Simulation summary

crystal; symmetry; system; theory; remark; result; experimental value
silver boride (Ag3B); P6322; -; r²SCAN; -; volume 15.5 Å³/atom; -
Sc4HfTiIr6; C2/m; -1% biaxial strain in the (100) plane; r²SCAN; -; "longest distance from Sc to its first shell of neighbours 3.372 Å; strain normal to the (100) plane 0.891 %"; -
KH2N; P21/m; -; PET-OMAD-S (machine-learned potential); -; formation energy -0.42 eV/atom; formation enthalpy -128.9 kJ/mol, or -0.334 eV/atom (single crystal, 298 K)
Ga3BN2P2; P3m1; -; r²SCAN; -; calculated band gap 0.00 eV; -
RbSnTe2F; P21/m; -; PET-MAD-S 1.6 (machine-learned potential); -; volume 31.0 Å³/atom; -
ordered Ti0.5Zr0.5Se0.5Te1.5; P3m1; -; LDA; -; formation energy -0.80 eV/atom; -
beta1-Cu3Al; Fm-3m; -; LDA; without LO-TO splitting; highest zone-center phonon 331 cm-1; -
magnesium silver aluminum telluride (Mg2AgAlTe4); I-42m; -; GGA-PBEsol; -; "elastic constant C13 36.15 GPa; elastic constant C33 52.98 GPa; elastic constant C44 17.98 GPa; Poisson's ratio (Hill average) 0.353; longitudinal speed of sound in a polycrystal 3.635 km/s; transverse speed of sound in a polycrystal 1.732 km/s"; -
Al4Ga3P3As4; R3m; -; PET-OMAD-S (machine-learned potential); -; volume 21.7 Å³/atom; -
ordered Y2Se2.5S0.5; P-1; -; r²SCAN; -; "mean electronic relative permittivity 6.411; long-wavelength refractive index (mean over directions) 2.532"; -
AuAl3P4; P3m1; -; SG4; -; density of states within about 0.2 eV of the Fermi level 0.298 states/eV per atom; -
beryllium oxide (BeO); P42/mnm; (001) biaxial strain, ε_∥ = +2.4%, ε_⊥ = 0; LMBJ; -; calculated band gap 9.08 eV; unstrained BeO (wurtzite, P63mc): band gap 10.6 eV